Si2Te3 [C2/m, monoclinic] was studied in HSE06, where its calculated smallest direct band-gap energy Eg,dir equals 2.02 eV. Measurements on Si2Te3 (hexagonal, P-31c) find a band gap of 1.89 eV.
Within r2SCAN+rVV10, TiOF2 [P4/mbm, tetragonal] is found to have a mass per unit volume of 3.19 g/cm³, a decomposition energy (negative if stable) of 104 meV per atom and a cohesive energy (E_coh) of 5.87 eV/atom. Experimentally, TiOF2 (cubic, Pm-3m) has a density of 3.09 g/cm³ (X-ray diffraction).
Within r2SCAN, TiCrB4 [Pbam, orthorhombic] is found to have a mass per unit volume of 4.71 g/cm³, a decomposition energy (negative if stable) of 141 meV per atom, a cohesive energy (E_coh) of 6.08 eV/atom and a density of states at the Fermi level of 0.40 per eV per atom.
CsSrBr3 [Pnma, orthorhombic] (compare: mixture) was studied in PBE, where its band-gap energy calculated with the Perdew–Burke–Ernzerhof functional equals 4.51 eV.
Within r2SCAN+U+rVV10, CoThI6 [R-3, rhombohedral] is found to have a formation energy of -0.90 eV/atom.
Within r2SCAN+U, LiCoBO3 [P-1, triclinic] is found to have a mass per unit volume of 3.55 g/cm³ and a decomposition energy (negative if stable) of -1 meV per atom.
Within r2SCAN+U, Na3Co5F16 [P-1] is found to have a mean atomic volume of 12.2 Å3/atom.
Within r2SCAN, CaRuP [P4/nmm, tetragonal] is found to have a decomposition energy (negative if stable) of 56 meV per atom.
Within r2SCAN+rVV10, Li5TlS4 [P-3m1] is found to have a formation energy of -1.17 eV/atom.
Within r2SCAN, Mn3Rh4Ge [I4/mmm] is found to have a calculated electronic band gap of 0.00 eV.
Within r2SCAN with spin-orbit coupling, TlMg4AsSe4 [R3m, rhombohedral] is found to have a r2SCAN+SOC band gap of 0.41 eV.
Gd2Pd2Cd [P4/mbm] was studied in r2SCAN, where its formation energy equals -0.77 eV/atom.
Ta8CoTe [Cmcm, orthorhombic] was studied in r2SCAN+rVV10, where its largest atomic magnetic moment equals 1.22 Bohr magnetons, its μ0M equals 0.00 T, its abs((N_↑ − N_↓)/(N_↑ + N_↓)) at EF equals 0.0 % and its energy change from FM to the most stable non-FM ordering equals -32 meV per magnetic atom.
NaCrO2 [I-4, tetragonal] (start: HSE06) was studied in DFT (HSE06), where its HSE06 band gap before the G0W0 quasiparticle correction equals 2.29 eV.
NbB3 [R-3m, rhombohedral] was studied in r2SCAN, where its magnetization M equals 0.00 μB/atom.
Within PBE, Na3BO3 [P6_3/m, hexagonal] is found to have a mean atomic volume of 12.7 Å3/atom. Measurements on Na3BO3 (P21/c) find a volume of 12.18 Å³/atom (diffraction).
Within r2SCAN, MnO2 [Pbcn, orthorhombic] is found to have a shear modulus G of 146 GPa and a modulus of elasticity in tension of 365 GPa.
2H-GaAs was studied in r2SCAN, where its mean atomic volume equals 22.8 Å3/atom. Measurements on GaAs (F-43m) find a volume of 22.59 Å³/atom (diffraction).
Within r2SCAN, Ta2V3Be [P6_3/mmc, hexagonal] is found to have a mean atomic volume of 14.1 Å3/atom.
Ca2FeO3Br [P4/nmm, tetragonal] was studied in r2SCAN+U+rVV10, where its mean atomic volume equals 15.4 Å3/atom.
UAu3Si [I4mm, tetragonal] was studied in PBE, where its largest atomic magnetic moment equals 2.44 Bohr magnetons, its μ0M equals 0.00 T, its abs((N_↑ − N_↓)/(N_↑ + N_↓)) at EF equals 0.0 % and its energy change from FM to the most stable non-FM ordering equals -2 meV per magnetic atom.
Within HSEsol, Li5GaSe4 [P-42m, tetragonal] is found to have a calculated electronic band gap of 3.25 eV. Experimentally, Li5GaSe4 (monoclinic Li5GaS4-type, P21/m) has a band gap of 3.2 eV (powder, diffuse reflectance spectroscopy).
LiCuCdBr4 [I-4, tetragonal] was studied in PBE, where its magnetization M equals 0.00 μB/atom.
Within HSE06, Rb2Mg2AsP [P4mm, tetragonal] is found to have a calculated smallest direct band-gap energy Eg,dir of 2.18 eV.